Simulation summary

Crystal & Symmetry & Case & Theory & Remark & Computed electronic band gap [eV] & experiment \\
\hline
wolframite-type MgWO4 & P2/c & +1% biaxial (001) strain at constant perpendicular cell length & GW (G0W0 from r²SCAN) & - & 5.34 & unstrained MgWO4 (P2/c): band gap 4.95 eV (77 K, excitation threshold of thermally stimulated luminescence) \\
Mg3Y4Ag & P4/mmm & using the Mg3La4Ag cell parameters & HSE06 hybrid DFT & - & 0.00 & - \\
Fe6In2SnPb3 & Imm2 & at 6 GPa & optB86b-vdW & not the ground state & 0.00 & - \\
YScTaNbO8 & P2 & - & HSE06 hybrid DFT & - & 5.24 & - \\
BaMg2P2O8 & P-3 & (0001)-plane biaxial strain: -1% & HSE03 & - & 6.45 & - \\
CrP & I4_1md & - & HSE06 hybrid DFT & - & 0.00 & - \\
Sr3Ru2Se7 & I4/mmm & - & HSE06 hybrid DFT & - & 0.00 & - \\
PbSnS2 & Amm2 & (001)-plane biaxial strain: -1% & LDA (VWN) & - & 0.26 & unstrained PbSnS2 (Pnma): optical gap 1.05 eV \\
HfZrTaO6 & I4mm & - & DFT-LDA & - & 0.00 & - \\
CdGeI4 & C2/m & - & HSE06 hybrid DFT & - & 2.69 & - \\
BaRhO6Br & P312 & - & B1WC & - & 1.83 & - \\
SrScAg2Ga2 & P-3m1 & +1.5% uniaxial strain along [0001] & r2SCAN meta-GGA & - & 0.00 & - \\
Hf3Fe2Ni & I4/mmm & - & PBEsol+DMFT & - & 0.00 & - \\
IF5 & Cmc21 & - & HSE06+D3 & - & 6.57 & - \\
Ga8Te5Se3 & Pm & Pm order with 47% unlike pairs & r²SCAN+D3(BJ) & - & 0.78 & - \\
C7H3F2P & P2_1/m & - & GW (G0W0 from r²SCAN) & - & 4.80 & - \\
MgCoNi3O8 & R-3m & - & DFT-LDA & - & 0.00 & - \\
W4ReMo3Sn4 & Amm2 & -1.5% biaxial strain in the (100) plane & HSE06 hybrid DFT & - & 0.00 & - \\
ScPd2Ga4 & R-3m & uniaxial [11-20] strain of +2%, laterally clamped & HSE06 hybrid DFT & - & 0.00 & - \\
In2Si4O11 & P-1 & - & vdW-DF2 & - & 2.43 & - \\
Hg2Zn3S4Se & I-4m2 & - & DFT (PBEsol) & - & 0.58 & - \\
GeSb4Se7 & P-3m1 & uniaxial [1-100] strain of +1.5%, laterally clamped & HSE06 hybrid DFT & - & 0.40 & - \\
Sc3NiZn2 & P4/mmm & - & DFT-LDA & - & 0.00 & - \\
Hf2NbVN4 & P-1 & P-1 ordering, 60% unlike pairs & HSEsol & - & 0.00 & - \\
Cu2PtAl3 & P4/mmm & - & HSE06 hybrid DFT & - & 0.00 & - \\
C2N4O4Te3 & C2/c & 1.5 GPa & DFT-LDA & - & 0.50 & - \\
BAl2P2As & P3m1 & - & HSE06 hybrid DFT & - & 1.72 & - \\
Sr2Cu2Al & R-3m & (0001)-plane biaxial strain: -1.2% & HSE06 hybrid DFT & - & 0.00 & - \\
In4NPBi2 & P3m1 & 8 GPa & HSE06 hybrid DFT & - & 0.00 & - \\
Y4NiGa3 & Imm2 & - & r2SCAN meta-GGA & - & 0.00 & - \\
Ca2Au2Ga3Al & Cm & at 8 GPa & DFT (PBEsol) & - & 0.00 & - \\
gamma-GaSe & - & 4.5 GPa & DD-r²SCANH & - & 1.61 & GaSe (R3m) at ambient pressure: band gap 2.0 eV \\